First-principles data

Crystal; Space group; Case; Method; Remark; Result; experimental value
ordered ZnSn0.5Ge0.5P2; I-4; strained +2.4% in shear between [100] and [001]; r2SCAN; -; static dielectric constant κ 12.6; -
BC8 Ge; -; -; LDA; -; "average DOS within approximately ±0.4 eV of the Fermi level 0.231 states/eV per atom; highest Γ-point phonon frequency of the simulation cell 257.6 1/cm"; -
ordered Zr0.5Ti0.5Te3; Pm; -; HSE06+D3(BJ); -; formation energy per atom -0.74 eV/atom; -
Zr6PdIn; Pm-3; -; PET-MAD-S 1.6 (machine-learned potential); -; B0 99 GPa; -
V4Mo3; R-3m; -; r²SCAN+D3(BJ)+SOC; -; average DOS within approximately ±0.2 eV of the Fermi level 0.833 states/eV per atom; -
cuprite Cu2O; -; strained +4.5% in shear between [110] and [001]; rigid-ion Morse (force field); without LO-TO splitting; highest-frequency Γ mode without LO–TO splitting 707 1/cm; unstrained Cu2O (cuprite, Pn-3m): highest zone-centre phonon = 605 cm⁻¹ (single crystal, infrared reflectance with Kramers-Kronig transformation)
B3N2P; C222; -; GFN1-xTB (tight binding); -; atomic volume 7.8 Å3/atom; -
ordered GaAs0.5Sb0.5; Cm; under uniaxial strain of +1.5% in the [100] direction; LDA; -; atomic volume 25.1 Å3/atom; -
Au2AgCuIn2; P-4m2; -; PET-OMat-S (machine-learned potential); -; lowest ω_opt(Γ) (< 0 if imaginary) 46.70 1/cm; -
wurtzite ZnO; -; +0.8% (10-10) biaxial strain; DD-r²SCANH; -; calculated smallest valence-to-conduction band gap at the same k-point 2.687 eV; unstrained ZnO (wurtzite, P63mc): band gap = 3.4 eV (300 K)
MoPt2; Immm; under uniaxial strain of -3% in the [010] direction; MEAM (force field); -; atomic volume 14.8 Å3/atom; unstrained MoPt2 (Immm): volume = 15.06 Å³/atom (diffraction)
Al2CS; P-4m2; at 1.5 GPa; r2SCAN; -; relative volume variation -1.184 %; -